Computed values

A sheet of Hf3ZrSe8 (P2/m) (1 layer) was studied in r2SCAN+rVV10, where its ionization potential equals 5.83 eV.
A freestanding sheet of 4H-tin disulfide (3 monolayers) was studied in PBE0@PBE, where its ionization potential equals 7.62 eV. Experiment gives SnS2 (P-3m1) an ionisation energy of 6.44 eV (single crystal, 300 K, slight surface contamination, possible band bending, XPS).
orthorhombic Ti₂N₂O(1 1 0) surface (Cmc2₁, #36) (5.1 Å thick layer) was studied in PBE, where its ionization potential equals 4.81 eV.
wurtzite aluminum antimonide(101̄0) surface (11.3 Å thick layer) was studied in PBEsol, where its ionization potential equals 4.88 eV. Measurements on AlSb (phase not stated) find an ionisation energy of 5.22 eV (photothreshold).
Within PBE, a (110)-oriented film of gallium antimonide (≈9 Å thick, Sb → P substitution at the outermost Sb sites) is found to have an ionization potential of 4.86 eV.
The (010) surface of GeSiO4 (Cc) (8.9 Å film) was studied in HSE06@PBE, where its ionization potential equals 9.77 eV.
Within PBE, w-boron nitride(101̄0) surface (P6₃mc, #186) (11.1 Å thick layer) is found to have an ionization potential of 6.43 eV.
Within revPBE+D3(BJ), B1 sodium fluoride(0 0 1) surface (13.9 Å thick layer) is found to have an ionization potential of 6.71 eV.
A (001) film of NaCl (about 14 Å thick) was studied in PBE, where its ionization potential equals 6.69 eV.
Within PBEsol, a freestanding sheet of WSSe (remark: doubtful) is found to have an ionization potential of 5.11 eV.
A (112̄0)-oriented film of germanium telluride (≈13 Å thick, Ge → Pb substitution at the outermost Ge sites) was studied in r2SCAN, where its ionization potential equals 4.26 eV.
A freestanding sheet of bismuth bromide was studied in WC, where its ionization potential equals 7.25 eV.
Within HSE06@PBE, a sheet of Mo4TeS3Se4 (remark: doubtful) is found to have an ionization potential of 5.28 eV.
The (010) surface of InGaN2 (Pmc21) (11.8 Å film) was studied in PBEsol, where its ionization potential equals 5.19 eV.
Within PBE+D3(BJ), a freestanding sheet of rhombohedral tungsten disulfide (2 monolayers) (remark: doubtful) is found to have an ionization potential of 5.19 eV. Experimentally, WS2 (R3m) has an ionisation energy of 5.74 eV (film, 1 layer).
Within PBEsol, orthorhombic SnSi₂Ge₃(0 1 0) surface (Imm2, #44) (H-passivated thin film, t = 12.1 Å) is found to have an ionization potential of 4.18 eV.
rhombohedral GaAl₃P₂Sb₂(112̄0) surface (R3m, #160) (6.2 Å thick layer) was studied in PBE, where its ionization potential equals 5.08 eV.
alpha-quartz beryllium fluoride(0001) surface (P3₁21, #152) (7.0 Å thick layer) was studied in r2SCAN, where its ionization potential equals 10.19 eV.
orthorhombic hafnia(0 1 0) surface (P2₁2₁2, #18) (10.3 Å thick layer) was studied in HSEsol, where its ionization potential equals 5.26 eV.
The (001) surface of MgO (Fm-3m) (10.5 Å film) was studied in HSE06@PBE, where its ionization potential equals 6.50 eV. As measured, MgO (Fm-3m) has an ionisation energy of 6.7 eV (MIES).
A (112̄0)-oriented film of InGaSb₂ (ca. 9 Å thick) was studied in PBE, where its ionization potential equals 4.76 eV.
monoclinic silica(1 0 0) surface (P2₁, #4) (13.1 Å thick layer) was studied in HSE06@PBE, where its ionization potential equals 7.80 eV. As measured, SiO2 (amorphous) has an ionisation energy of 9.4 eV.
cubic VCoSi(1 1 0) surface (F4̄3m, #216) (11.4 Å thick layer) was studied in r2SCAN, where its ionization potential equals 4.48 eV.
rhombohedral Hg₄ZnTe₅(112̄0) surface (R3m, #160) (9.1 Å thick layer) was studied in LDA, where its ionization potential equals 5.18 eV.
gamma-TaNO(0 0 1) surface (6.4 Å thick layer) was studied in PBEsol, where its ionization potential equals 6.06 eV.
Within PBEsol, the (110) surface of C (Fd-3m) (7.5 Å film, hydrogen-capped) is found to have an ionization potential of 3.19 eV.
Within rev-vdW-DF2, a sheet of Sb2S3 (R-3m) (3 layers) is found to have an ionization potential of 5.79 eV.
NaCl-type sodium bromide(1 1 0) surface (4.3 Å thick layer) was studied in PBE, where its ionization potential equals 6.26 eV.
trigonal Al₃Sb₂As(112̄0) surface (P3m1, #156) (6.4 Å thick layer) was studied in PBE, where its ionization potential equals 5.05 eV.
Within HSE06@PBE, rhombohedral Pb₂SSe(112̄0) surface (R3̄m, #166) (8.5 Å thick layer) is found to have an ionization potential of 5.00 eV.
Within HSE06@PBE, monoclinic Ga₂Al₂P₃As(0 1 0) surface (Cm, #8) (7.9 Å thick layer) is found to have an ionization potential of 5.89 eV.
Within LDA, orthorhombic Si₂CGe(1 0 0) surface (Pmn2₁, #31) (9.7 Å thick layer) is found to have an ionization potential of 5.07 eV.